DFT results

HSE06 run on orthorhombic CsCuO2 (Cmcm, #63) finished: calculated E_g = 3.00 eV
HSE06 run on tetragonal AgAlI4 (I-4, #82) finished: calculated E_g = 4.11 eV
G0W0 with spin-orbit coupling run on norsethite BaMg(CO3)2 (R-3m, #166) finished: calculated E_g = 7.65 eV
r2SCAN run on Cu3TaTe4 (P-43m) finished: calculated E_g = 1.32 eV
HSE06 run on rhombohedral Na2SnTeO6 (R-3, #148) finished: calculated E_g = 2.86 eV
r2SCAN run on RbInSi2S6 (I4/mcm) finished: calculated E_g = 3.41 eV
r2SCAN run on Sr2CoO3 (C2/m) finished: calculated E_g = 0.42 eV
r2SCAN+rVV10 run on orthorhombic HgZn2S3 (Cmc21, #36) finished: calculated E_g = 1.53 eV
HSE06 run on tetragonal Li2BeF4 (I-42m, #121) finished: calculated E_g = 10.13 eV
HSE06 run on cubic Ra2BiSbO6 (Fm-3m, #225) finished: calculated E_g = 2.68 eV
HSE06 run on clinoenstatite-type MgGeO3 finished: calculated E_g = 4.61 eV [observed: MgGeO3 (Pbca): optical gap 5.68 eV (polycrystal, 295 K, diffuse reflectance)]
an optimally tuned hybrid with spin-orbit coupling run on orthorhombic SbF3 (Aea2, #41) finished: calculated E_g = 7.92 eV [observed: SbF3 (Ama2): optical gap 4.3 eV (UV-vis-NIR absorption edge)]
r2SCAN+rVV10 run on trigonal Ba3GeTeF5 (P-3m1, #164) finished: calculated E_g = 0.00 eV
HSE06 run on beta-AgI (P63mc, #186) finished: calculated E_g = 2.53 eV [observed: band gap 2.8 eV]
r2SCAN+rVV10 run on KLiCo2O4 (R-3m) finished: calculated E_g = 1.84 eV
HSE06 run on trigonal AsTeI (P3m1, #156) finished: calculated E_g = 1.43 eV